{"formula": "intermetallic Pd4Au3In4", "sg": "Immm", "xc": "r2SCAN", "atomic volume [Å³/atom]": 18.3}
{"formula": "intermetallic Sr2MgAu3Zn4", "sg": "P-4m2", "xc": "r2SCAN", "atomic volume [Å³/atom]": 21.4}
{"formula": "magnesium zirconium carbide Mg2Zr2C", "sg": "R-3m", "xc": "r2SCAN", "atomic volume [Å³/atom]": 19.9}
{"formula": "Hf3Zr5N2", "sg": "Ibam", "xc": "r2SCAN", "atomic volume [Å³/atom]": 18.8}
{"formula": "intermetallic GaAl11", "sg": "P6/mmm", "xc": "r2SCAN", "atomic volume [Å³/atom]": 16.6}
{"formula": "intermetallic Sr6Cu2Sn7", "sg": "C2/m", "xc": "r2SCAN", "atomic volume [Å³/atom]": 30.0}
{"formula": "molybdenum disilicide", "sg": "Pnma", "observed": "MoSi2 (I4/mmm): volume 13.42 Å³/atom (diffraction)", "xc": "r2SCAN", "atomic volume [Å³/atom]": 14.1}
{"formula": "rubidium tin bromide Rb2Sn3Br8", "sg": "C2/m", "xc": "r²SCAN+rVV10", "atomic volume [Å³/atom]": 38.3}
{"formula": "intermetallic La2Ag3Ga5", "sg": "Ibam", "xc": "r2SCAN", "atomic volume [Å³/atom]": 20.8}
{"formula": "CH3Cl", "sg": "Cmc2_1", "xc": "r²SCAN+rVV10", "atomic volume [Å³/atom]": 11.2}
{"formula": "scandium manganese germanide ScMnGe", "sg": "P-62m", "xc": "r2SCAN", "atomic volume [Å³/atom]": 17.3}
{"formula": "barium thorium iridium oxide Ba2ThIrO6", "sg": "Fm-3m", "xc": "r2SCAN", "atomic volume [Å³/atom]": 15.6}
{"formula": "intermetallic Y3NiSn5", "sg": "P-62m", "xc": "r2SCAN", "atomic volume [Å³/atom]": 24.4}
{"formula": "iridium palladium antimonide IrPdSb", "sg": "P4/nmm", "xc": "r2SCAN", "atomic volume [Å³/atom]": 17.9}
{"formula": "calcium lanthanum manganese oxide CaLa2MnO6", "sg": "R-3", "xc": "r²SCAN+U", "atomic volume [Å³/atom]": 13.0}
{"formula": "thallium neptunium vanadium sulfide Tl3Np2VS6", "sg": "C2/m", "xc": "r2SCAN", "atomic volume [Å³/atom]": 25.3}
{"formula": "CaMn2AsO4", "sg": "C2", "xc": "r²SCAN+U", "atomic volume [Å³/atom]": 13.5}
{"formula": "intermetallic ZrTiRu", "sg": "Imma", "xc": "r2SCAN", "atomic volume [Å³/atom]": 17.4}
{"formula": "sodium tin vanadium oxide NaSnVO5", "sg": "C2/c", "xc": "r2SCAN", "atomic volume [Å³/atom]": 13.2}
{"formula": "intermetallic SrCa4Mg", "sg": "P4/mmm", "xc": "r2SCAN", "atomic volume [Å³/atom]": 41.3}
{"formula": "Sc2ZnSi", "sg": "P21/m", "xc": "r2SCAN", "atomic volume [Å³/atom]": 19.0}
{"formula": "intermetallic LaIr2PdAl4", "sg": "R-3m", "xc": "r2SCAN", "atomic volume [Å³/atom]": 17.7}
{"formula": "Sc2Zn15Ga2", "sg": "R-3m", "xc": "r2SCAN", "atomic volume [Å³/atom]": 15.1}
{"formula": "barium palladium oxide Ba2PdO4", "sg": "I4/mmm", "xc": "r2SCAN", "atomic volume [Å³/atom]": 15.6}